| Formula | Space group | System | Method | Remark | Result | experiment |
|---|---|---|---|---|---|---|
| SnSi3Ge4 | Amm2 | under biaxial strain of -2.4% in the (010) plane | MACE-MPA-0 (machine-learned potential) | - | cell volume per atom 22.7 Å3/atom | - |
| GaAl3PSbAs2 | Amm2 | - | PBE | - | unit-cell edge length a 4.101 Å; lattice constant b 8.217 Å; lattice constant c 11.58 Å; D_calc 3.857 g cm⁻³; mean nearest-neighbor separation 2.465 Å | - |
| RbNb4O5F | P4/mmm | in the KNb4O5F lattice | r2SCAN | - | calculated band-gap energy 0.00 eV | - |
| InGa3N4 | P-4m2 | under biaxial strain of +2.4% in the (001) plane | SevenNet-l3i5 (machine-learned potential) | - | strain energy 8.482 meV per atom; mean in-plane stress σ_∥ (positive = tensile) 4.327 GPa | - |
| InBNP | R3m | - | r2SCAN | - | calculated band-gap energy 0.30 eV | - |
| CoNiCu | P3m1 | -0.8% [11-20] uniaxial strain | MACE-MPA-0 (machine-learned potential) | - | strain energy 0.502 meV per atom; longitudinal stress in uniaxial tension (+) or compression (−) -1.820 GPa | - |
| Pb4S2SeTe | P2/m | under biaxial strain of -1.5% in the (001) plane | PBE | - | strain energy 3.145 meV per atom; mean in-plane stress σ_∥ (positive = tensile) -1.106 GPa | - |
| InCuO | Cmme | - | PBE | - | density of electronic states g(E) within roughly 0.4 eV on either side of the Fermi level 0.143 states/eV per atom | - |
| Zn8S7Se | P3m1 | - | PBE+D3 | - | average electron effective mass 0.18 m0 | - |
| ZrTi3O8 | Cm | -1% biaxial strain in the (100) plane | PBE | - | strain energy 2.308 meV per atom; mean in-plane stress σ_∥ (positive = tensile) -2.641 GPa | - |
| MgZnTe2O8 | P2 | - | PBE | - | average nearest-neighbor distance at the 6-coordinate Te site 1.976 Å | - |
| GaAlAsSb | P3m1 | - | SevenNet-0+D3(BJ) (machine-learned potential) | - | cell volume per atom 25.7 Å3/atom | - |
| Sn3SiO8 | Cmmm | - | PBE | - | D_calc 6.242 g cm⁻³; mean nearest-neighbor separation 1.928 Å; unit-cell edge length a 6.607 Å; lattice constant b 6.622 Å; lattice constant c 6.229 Å | - |
| InBPSb | R3m | - | PET-OMat-S (machine-learned potential) | - | second-order elastic constant C44 34.45 GPa; ν (Hill average) 0.244; empirical Vickers hardness estimate 6.323 GPa; polycrystalline P-wave velocity 4.883 km/s; aggregate shear-wave velocity V_S 2.842 km/s; elastic Debye temperature θ_D 333.6 K | - |
| Ga4Se3S | P3m1 | +2% [1-100] uniaxial strain | HSE06@PBE | - | calculated lowest direct band-gap energy E_dir 1.423 eV | - |
| orthorhombic tridymite (SiO2) | C2221 | - | PBE | - | cell volume per atom 15.7 Å3/atom | volume = 15.08 Å³/atom (diffraction) |
| tetragonal hafnium(IV) oxide | - | under biaxial strain of +0.8% in the (001) plane | PBEsol | - | static ε_r 99.0 | HfO2 (phase not stated): static permittivity = 25 (gate dielectric) |
| carborundum (SiC) | P3m1 | - | PBE+D3(BJ) | doubtful: it includes the strain energy of another functional's geometry | ΔH_f -0.32 eV per atom | SiC (phase not stated): formation enthalpy = -65.3 kJ/mol (298 K, marked uncertain) |
| tungsten(IV) sulfide (WS2) | P6_3/mmc | in the WSe2 lattice | HSE06 | - | calculated band-gap energy 1.13 eV | unstrained WS2 (P63/mmc): band gap = 1.4 eV (indirect, bulk) |
| trimagnesium diantimonide (Mg3Sb2) | P-3m1 | biaxially strained by -3% in the (10-10) plane, cell otherwise fixed | PW91 | - | lowest zone-center optical phonon frequency (negative if imaginary) 82.04 cm^-1 | - |
| Hf4SSe5Te2 | P3m1 | - | r2SCAN | - | density of electronic states g(E) within roughly 0.4 eV on either side of the Fermi level 0.142 states/eV per atom | - |
| Bi2Te2Se | - | isolated sheet, both in-plane lattice constants changed by +2% | PBE | doubtful | conduction band minimum below the vacuum level 5.15 eV | - |
| ZrTi3Si3Ge | Pm | under biaxial strain of +2.4% in the (001) plane | r2SCAN | - | density of electronic states g(E) within roughly 0.2 eV on either side of the Fermi level 0.367 states/eV per atom; strain energy 14.63 meV per atom; mean in-plane stress σ_∥ (positive = tensile) 6.136 GPa | - |
| RbAgF3 | Pm-3m | I4/mcm starting geometry | LDA | - | D_calc 5.391 g cm⁻³; mean nearest-neighbor separation 2.304 Å; unit-cell edge length a 4.256 Å; closest interatomic contact involving silver 2.128 Å | - |